DFT results

Ti₈In (space group I4/mmm, #139) by r2SCAN+rVV10 → average volume per atom 17.6 Å3/atom
TiTe (space group P4/nmm) by r2SCAN+D3(BJ) → average volume per atom 22.2 Å3/atom; vs measured: TiTe (P63/mmc): volume 20.34 Å³/atom (diffraction)
Ti₂Au₂AlTl (space group P4̄m2, #115) by HISS → average volume per atom 19.6 Å3/atom
quaternary Heusler MnRhCoSn (space group F4̄3m, #216) by PET-OMat-S (machine-learned potential) → average volume per atom 14.7 Å3/atom
CuAgAl2O4 (space group P2/m) by HSE06 hybrid DFT → average volume per atom 10.5 Å3/atom
Ag₂Au₃Sn (space group C2, #5) by r2SCAN meta-GGA → average volume per atom 18.4 Å3/atom
YOs2Si2 (space group I4/mmm) by DFT (PBEsol) → average volume per atom 16.4 Å3/atom
PdAuSnBi (space group P3m1, #156) by r2SCAN meta-GGA → average volume per atom 22.9 Å3/atom
KGdS₂ (space group R3̄m, #166) by MACE-MPA-0 (machine-learned potential) → average volume per atom 26.9 Å3/atom; vs measured: volume 26.29 Å³/atom (293 K, diffraction)
CsCaHClF (space group Pmmm, #47) by HISS → average volume per atom 24.0 Å3/atom
ordered Mg₀.₄Cd₀.₂Zn₀.₄S (space group I4̄m2, #119) by r2SCAN meta-GGA → average volume per atom 21.9 Å3/atom
NdCuSi (space group P63/mmc) by DFT (PBEsol) → average volume per atom 19.5 Å3/atom; vs measured: volume 20.01 Å³/atom (diffraction)